Simulation summary

With HSE06, we obtain for Al2BaS4 in I422, no. 97 a cell parameter a of 7.821 Å, a c of 5.900 Å, a D_calc of 2.941 g cm⁻³ and a mean nearest-neighbour distance of 2.408 Å.
With r²SCAN, we obtain for BaAuIn3 in I4mm (-2% biaxial strain in the (110) plane) a cell parameter a of 4.815 Å, a c of 11.80 Å, a D_calc of 8.245 g cm⁻³, a mean nearest-neighbour distance of 2.918 Å, a shortest bond length from Ba to its first coordination sphere of 3.567 Å and a distance from barium to the furthest atom in its first coordination sphere of 3.867 Å.
With r²SCAN, we obtain for Ti3Sc in P63/mmc, no. 194 a cell parameter a of 6.079 Å, a c of 4.708 Å, a D_calc of 4.156 g cm⁻³ and a mean nearest-neighbour distance of 2.919 Å.
Calculations on GeSe2O8 in C2/m with r2SCAN+D3(BJ) (remark: doubtful) yield a cell parameter a of 9.346 Å and a lattice parameter b of 7.076 Å.
With r²SCAN, we obtain for RbScTe2 in R-3m (+1% uniaxial strain along [1-100]) a cell parameter a of 4.362 Å, a c of 25.27 Å, a D_calc of 4.643 g cm⁻³, a mean nearest-neighbour distance of 3.134 Å, a shortest bond length from Te to its first coordination sphere of 2.971 Å and a distance from tellurium to the furthest atom in its first coordination sphere of 2.985 Å.
Calculations on PbCsO6I in P312, no. 149 (P = 10 GPa) with r²SCAN yield a cell parameter a of 5.379 Å, a c of 5.877 Å, a D_calc of 6.350 g cm⁻³, a mean nearest-neighbour distance of 2.005 Å, a shortest bond length from Cs to its first coordination sphere of 2.767 Å and a distance from cesium to the furthest atom in its first coordination sphere of 2.767 Å.
Calculations on MoAs2 in C2/m, no. 12 (-1.6% (001) biaxial strain) with r²SCAN yield a cell parameter a of 8.925 Å, a lattice parameter b of 3.273 Å, a c of 7.778 Å, a D_calc of 8.204 g cm⁻³, a mean nearest-neighbour distance of 2.517 Å and a shortest bond length from As to its first coordination sphere of 2.403 Å. When MoAs2 (monoclinic, C2/m) is measured, a = 9.064, c = 7.718 Å (single crystal, X-ray diffraction, on the paper's own axes).
Calculations on MoWSnS6 in Cm, no. 8 (+1% strain applied along the [010] axis) with r2SCAN+D3(BJ) yield a cell parameter a of 15.83 Å, a lattice parameter b of 3.325 Å, a c of 7.164 Å, a D_calc of 5.512 g cm⁻³, a mean nearest-neighbour distance of 2.434 Å and a shortest bond length from S to its first coordination sphere of 2.351 Å.
Calculations on La6As3P in Cm (+1.5% uniaxial strain along [100]) with r²SCAN yield a cell parameter a of 22.56 Å, a lattice parameter b of 4.300 Å, a c of 7.440 Å, a D_calc of 5.339 g cm⁻³, a mean nearest-neighbour distance of 2.976 Å and a shortest bond length from P to its first coordination sphere of 2.926 Å.
Calculations on Hf2RuPd in Fm-3m with r²SCAN yield a cell parameter a of 6.541 Å, a D_calc of 13.39 g cm⁻³ and a mean nearest-neighbour distance of 2.832 Å.
With r²SCAN, we obtain for ScNbMoGa in P4mm (+0.5% biaxial strain in the (110) plane) a cell parameter a of 3.345 Å, a c of 6.317 Å, a D_calc of 7.131 g cm⁻³, a mean nearest-neighbour distance of 2.788 Å, a shortest bond length from Mo to its first coordination sphere of 2.712 Å and a distance from molybdenum to the furthest atom in its first coordination sphere of 2.926 Å.
Calculations on C2Cl4S2 in P21/c (at 3 GPa) with r2SCAN+D3(BJ) yield a cell parameter a of 6.162 Å, a lattice parameter b of 5.606 Å, a c of 8.712 Å, a D_calc of 2.563 g cm⁻³, a mean nearest-neighbour distance of 1.782 Å and a shortest bond length from S to its first coordination sphere of 1.815 Å.
Calculations on ordered CsK0.5Rb0.5AuP in Pm, no. 6 with r²SCAN yield a cell parameter a of 6.310 Å, a lattice parameter b of 6.501 Å, a c of 6.734 Å, a D_calc of 5.389 g cm⁻³, a mean nearest-neighbour distance of 2.962 Å and an angle between the a and c axes of the conventional cell of 109.3 degrees.
Calculations on FeIrSrB2 in I-4m2, no. 119 with r²SCAN yield a cell parameter a of 3.801 Å, a c of 10.69 Å, a D_calc of 7.682 g cm⁻³ and a mean nearest-neighbour distance of 2.299 Å.
Calculations on Mg5Sr in P6/mmm, no. 191 with r²SCAN yield a cell parameter a of 6.191 Å, a c of 5.036 Å, a D_calc of 2.078 g cm⁻³ and a mean nearest-neighbour distance of 3.169 Å.
Calculations on PtZrS4 in C2/m, no. 12 with r2SCAN+D3(BJ) yield a cell parameter a of 6.232 Å, a lattice parameter b of 3.600 Å, a c of 11.02 Å, a D_calc of 5.567 g cm⁻³, a mean nearest-neighbour distance of 2.473 Å and a mean interatomic distance between zirconium and its 6 nearest neighbouring atoms of 2.548 Å.
Calculations on AlBN2 in P3m1, no. 156 with r²SCAN yield a cell parameter a of 2.857 Å, a c of 4.648 Å, a D_calc of 3.325 g cm⁻³, a mean nearest-neighbour distance of 1.642 Å, a shortest bond length from N to its first coordination sphere of 1.518 Å and a distance from nitrogen to the furthest atom in its first coordination sphere of 1.883 Å.
With r²SCAN, we obtain for YScGaN3 in P3m1 (+0.5% uniaxial strain along [1-100]) a cell parameter a of 3.258 Å, a c of 7.749 Å, a D_calc of 5.749 g cm⁻³, a mean nearest-neighbour distance of 2.246 Å, a shortest bond length from N to its first coordination sphere of 2.192 Å and a distance from nitrogen to the furthest atom in its first coordination sphere of 2.367 Å.
With r²SCAN, we obtain for NiPt3Ti4Ge4 in R3m, no. 160 a cell parameter a of 4.152 Å, a c of 40.72 Å, a D_calc of 9.227 g cm⁻³ and a mean nearest-neighbour distance of 2.511 Å.
With r²SCAN, we obtain for ReB2-type RuB2 in P63/mmc, no. 194 (+2% strain applied along the [0001] axis) a cell parameter a of 2.897 Å, a c of 7.391 Å, a D_calc of 7.583 g cm⁻³, a mean nearest-neighbour distance of 1.967 Å, a shortest bond length from Ru to its first coordination sphere of 2.225 Å and a distance from ruthenium to the furthest atom in its first coordination sphere of 2.228 Å. In experiments on unstrained RuB2 (Pmmn), the density is 7.567 g/cm³ (X-ray).
With r²SCAN, we obtain for InWTi2 in P4/mmm, no. 123 (+3% strain applied along the [110] axis) a cell parameter a of 3.333 Å, a c of 6.346 Å, a D_calc of 9.294 g cm⁻³, a mean nearest-neighbour distance of 2.762 Å, a shortest bond length from In to its first coordination sphere of 2.908 Å and a distance from indium to the furthest atom in its first coordination sphere of 3.333 Å.
With HSE06, we obtain for BaCa2Br6 in P-31m (+1.2% uniaxial strain along [0001]) a cell parameter a of 7.444 Å, a c of 7.054 Å, a D_calc of 3.418 g cm⁻³, a mean nearest-neighbour distance of 2.944 Å, a shortest bond length from Br to its first coordination sphere of 2.905 Å and a distance from bromine to the furthest atom in its first coordination sphere of 3.258 Å.
With r²SCAN, we obtain for TiAl3-type InPd3 in I4/mmm, no. 139 (P = 7.5 GPa) a cell parameter a of 4.062 Å, a c of 7.432 Å, a D_calc of 11.75 g cm⁻³, a mean nearest-neighbour distance of 2.753 Å, a shortest bond length from Pd to its first coordination sphere of 2.753 Å and a distance from palladium to the furthest atom in its first coordination sphere of 2.873 Å. In the lab, InPd3 (I4/mmm) at ambient pressure shows a = 4.1, c = 7.476 Å.
With PBEsol, we obtain for GaAg2SrGe in I4mm, no. 107 a cell parameter a of 4.478 Å, a c of 10.44 Å, a D_calc of 7.067 g cm⁻³ and a mean nearest-neighbour distance of 2.719 Å.
Calculations on monoclinic GaTe (+1.5% strain applied along the [010] axis) with r2SCAN+D3(BJ) yield a cell parameter a of 17.46 Å, a lattice parameter b of 4.147 Å, a c of 10.54 Å, a D_calc of 5.341 g cm⁻³, a mean nearest-neighbour distance of 2.541 Å and a shortest bond length from Te to its first coordination sphere of 2.642 Å. Experimentally, GaTe (C2/m) has a = 17.404, b = 4.077, c = 10.456 Å (on the paper's own axes). Experimentally, unstrained GaTe (monoclinic, C2/m) has a density of 5.44 g/cm³.
With r²SCAN, we obtain for Al2ZnW in I-4m2, no. 119 (-1% (001) biaxial strain) a cell parameter a of 3.666 Å, a c of 8.496 Å, a D_calc of 8.819 g cm⁻³, a mean nearest-neighbour distance of 2.592 Å, a shortest bond length from W to its first coordination sphere of 2.592 Å and a distance from tungsten to the furthest atom in its first coordination sphere of 2.806 Å.
With r²SCAN, we obtain for 312 MAX phase Ti3C2Ge (-0.8% (0001) biaxial strain) a cell parameter a of 3.066 Å, a c of 17.88 Å, a D_calc of 5.482 g cm⁻³, a mean nearest-neighbour distance of 2.208 Å, a shortest bond length from C to its first coordination sphere of 2.079 Å and a distance from carbon to the furthest atom in its first coordination sphere of 2.187 Å. In experiments on unstrained Ti3C2Ge (P63/mmc), a = 3.07, c = 17.76 Å and the density is 5.55 g/cm³ (theoretical density from lattice parameters).
Calculations on AlWTi2 in Fm-3m, no. 225 with r²SCAN yield a cell parameter a of 6.337 Å, a D_calc of 8.001 g cm⁻³ and a mean nearest-neighbour distance of 2.744 Å.
With r²SCAN, we obtain for V2MoNbC2 in P4mm, no. 99 a cell parameter a of 3.130 Å, a c of 7.240 Å, a D_calc of 7.367 g cm⁻³, a mean nearest-neighbour distance of 2.032 Å and a mean V NN distance of 1.971 Å.
With r²SCAN, we obtain for La2Mg in P4/mmm, no. 123 a cell parameter a of 3.913 Å, a c of 13.16 Å, a D_calc of 4.980 g cm⁻³ and a mean nearest-neighbour distance of 3.479 Å.
Calculations on Ga2CoSe4 in I-42m, no. 121 (-1.5% (001) biaxial strain) with HSE06 yield a cell parameter a of 5.384 Å, a c of 11.51 Å, a D_calc of 5.117 g cm⁻³, a mean nearest-neighbour distance of 2.423 Å, a shortest bond length from Se to its first coordination sphere of 2.420 Å and a distance from selenium to the furthest atom in its first coordination sphere of 2.444 Å.
With r2SCAN+rVV10, we obtain for SnPdSeS2 in C2/m, no. 12 a cell parameter a of 14.88 Å, a lattice parameter b of 3.642 Å, a c of 9.530 Å, a D_calc of 5.011 g cm⁻³, a mean nearest-neighbour distance of 2.397 Å and an angle between the a and c axes of the conventional cell of 109.1 degrees.